Simulation summary

Li2TaNbO6 in R3 | DFT (PBEsol) | theoretical band gap 3.5 eV
ZrSn3S3Se5 in Pm, neutral Zr interstitial, 24-atom cell, from the pure elements | PBE+D3(BJ) | formation energy -2.8 eV
MgZr₂O₅ in No. 63, (001) surface plane, 10.4 Å film | SevenNet-0+D3(BJ) (machine-learned potential) | surface energy 1.7 J/m²
Si₃Ge in No. 44, (010) surface plane, 6.4 Å film, hydrogen-capped | DFT (PBE) | ionization energy 4.7 eV
CdMg₂ZnO₄ in No. 38, aluminum atom occupying a zinc lattice site, 1 in 4 | DFT (PBEsol) | lattice constant a 3.315 Å | lattice constant b 7.915 Å | lattice constant c 8.197 Å | mean distance from the doped site to its 4 nearest neighbours 1.818 Å | change in volume per atom -0.282 %
wurtzite gallium phosphide, (11-20) surface plane, 11.6 Å film | HSE06@PBE | theoretical smallest direct gap 2.461 eV; vs measured: GaP (P63mc): band gap 2.19 eV (nanostructure, film, 10 K, photoluminescence excitation)
chalcopyrite MgSnAs₂, (110) surface plane, 10.8 Å film | rSCAN | theoretical band gap 1.1 eV
ε-Hf₃N₂, (11-20) surface plane, 11.3 Å film | DFT (PBE) | mean distance to the nearest neighbour 2.189 Å | distance between the film's outermost nuclei 9.616 Å | shortest distance between two atoms 2.051 Å
YNi₂Ge₂ in No. 139, (100) surface plane, 4.1 Å film | DFT-LDA | density of states within about 0.2 eV of the Fermi level 0.657 states/eV per atom
Mg₄Ge₄SN₇ in No. 1, close pair | DFT (PBEsol) (remark: doubtful) | interaction energy of the pair (negative for attraction) -1.187 eV
silica in No. 33, (010) surface plane, 10.6 Å film | DFT (PBEsol) | surface energy 2.0 J/m²; vs measured: SiO2 (amorphous): mean surface energy 0.259 J/m² (296 K, surface enthalpy, dried precipitated silica gel, heat of solution calorimetry)
2H-molybdenum disulfide, scandium atom occupying a molybdenum lattice site, under +0.75% of biaxial strain in the (0001) plane, 1 in 8 | r2SCAN+rVV10 (remark: doubtful: the moment doesn't fit the electron count, so bands are partly filled on this k-mesh) | net spin moment of the cell 2.062 μB | largest spin moment on one atom 0.345 μB
TiSiC₂ in No. 160, neutral vacancy on the titanium sublattice, 28-atom cell | RPBE | net spin moment of the cell 2 μB | largest spin moment on one atom 0.358 μB
niobium diselenide in No. 194, two-dimensional structure, 1 layer | vdW-DF-cx (remark: doubtful: it includes the strain energy of another functional's geometry) | formation energy -0.8 eV per atom
NbAlN2 in P-3m1, (11-20) surface, 7.2 Å film | r2SCAN meta-GGA (remark: doubtful: it includes the strain energy of another functional's geometry) | surface energy 2.6 J/m²
HfZrSiGeO₈ in No. 82 | DFT (PBE) | energy of mixing from HfZrGe2O8 and HfZrSi2O8 in the I-4 structure 5.822 meV/atom
orthorhombic zinc germanium nitride | DFT-LDA | lattice constant a 5.405 Å | lattice constant b 6.351 Å | lattice constant c 5.148 Å | density 6.240 g/cm³ | mean distance to the nearest neighbour 1.885 Å | mean distance from Ge to its 4 nearest neighbours 1.853 Å; vs measured: a = 6.45, b = 5.462, c = 5.193 Å (ordered orthorhombic, wurtzite-derived, powder X-ray diffraction, on the paper's own axes)
sodium scandium tetrafluoride in No. 166 | SevenNet-0 (machine-learned potential) | volume 13 Å³ per atom; vs measured: NaScF4 (P31): volume 12.50 Å³/atom (293 K, diffraction)
TlAlPAs in No. 160, titanium atom occupying a thallium lattice site (next to 1 As and 3 P), 1 in 8 | r2SCAN meta-GGA (remark: doubtful: it includes the strain energy of another functional's geometry) | substitution energy -1.3 eV
Al2Se3 in Cc | HSE06@PBE | theoretical widest gap near the Fermi level 2.846 eV | theoretical gap between filled and empty levels 2.846 eV; vs measured: band gap 3.1 eV
In₃AsSb₂ in No. 156 | revPBE (remark: doubtful) | density of states within about 0.4 eV of the Fermi level 0.043 states/eV per atom
Pt2GeSi in Pmma, (100) surface, 5.0 Å film | DFT (PBE) | density of states within about 0.2 eV of the Fermi level 0.172 states/eV per atom
wurtzite zinc selenide, (10-10) surface plane, 7.0 Å film | HSE06@PBE | ionization energy 6.4 eV; vs measured: ZnSe (F-43m): ionisation energy 6.82 eV (vacuum-cleaved surface)
In₄GaP₅ in No. 44, (100) surface plane, 4.1 Å film | DFT (PBE) | electron affinity 3.4 eV
MgIn₂N₂ in No. 166 | DFT (PBEsol) (remark: doubtful: the gap is so narrow that the bands may be crossed or inverted) | theoretical smallest direct gap 0.171 eV
TaNbCN in No. 160, neutral oxygen interstitial, 28-atom cell | r2SCAN meta-GGA | largest shift of a host atom 0.349 Å
Co2Ge in Pnma, (010) surface, 5.7 Å film | PET-OMat-S (machine-learned potential) | surface energy 1.8 J/m²
SnSb₂S₂Te₂ in No. 166, neutral antisite tin on the tellurium sublattice, 28-atom cell | r2SCAN meta-GGA | mean outward shift of the defect site's first shell of neighbours -0.154 Å | largest shift of a host atom 0.513 Å
Ti₂Te₂P in No. 166, two-dimensional structure, 1 layer | r2SCAN+D3(BJ) | density of states within about 0.2 eV of the Fermi level 0.401 states/eV per atom
HfTaSe₄ in No. 12 | DFT (PBE) | density of states within about 0.2 eV of the Fermi level 0.344 states/eV per atom
GeSSe in P3m1, sheet, 1 layer | PBE+D3(BJ) (remark: doubtful) | electron affinity 5.9 eV
wurtzite indium phosphide in No. 186, (10-10) surface plane, 10.8 Å film | r2SCAN meta-GGA | ionization energy 5.4 eV; vs measured: InP (phase not stated): ionisation energy 5.69 eV (photothreshold)